DFT results

Crystal & Space group & System & lab value & Theory & Remark & Result \\
\hline
Au2AgSn & P-6m2 & - & - & rev-vdW-DF2 & doubtful: it includes the strain energy of another functional's geometry & E$_{form}$ 0.1 eV/atom \\
monoclinic AlVSe$_4$ & P2/m, No. 10 & - & - & PBE+D3(BJ) & - & mean atomic volume 20 Å3/atom \\
trigonal CuInSSe & P3m1, No. 156 & - & - & GGA-PBE & - & lattice parameter along the a axis 4.071 angstrom; lattice parameter c 6.650 angstrom; ρ 5.034 g/cc; average nearest-neighbor distance 2.431 angstrom; minimum nearest-neighbour distance 2.366 angstrom \\
Mg2Hg2ZnTe5 & Cm & neutral Hg vacancy (site 1 of 2), 30-atom cell & - & PBE0 & doubtful & cell spin magnetic moment 0.499 μB; largest local magnetic moment (spin contribution) 0.085 μB \\
HfZrSe$_4$ & - & neutral hafnium-on-zirconium antisite defect (HfZr) in a sheet, cell size N$_{atoms}$ = 24 & - & HSE03 & - & EA 4.9 eV \\
orthorhombic MoSeTe & Pnma, No. 62 & - & - & LDA & - & mean atomic volume 22 Å3/atom \\
cubic Li$_2$CuGe & F$\bar{4}$3m, No. 216 & (110) surface plane, 8.5 Å thin film & - & GGA-PBE & - & surface energy per unit area 0.9 J/m2 \\
α-Si3N4 & P31c & - & optical gap 5.6 eV (powder, diffuse reflectance edge) & PW91 & - & computed largest gap near E$_F$ 4.704 eV; computed gap between the highest occupied and lowest unoccupied levels 4.704 eV \\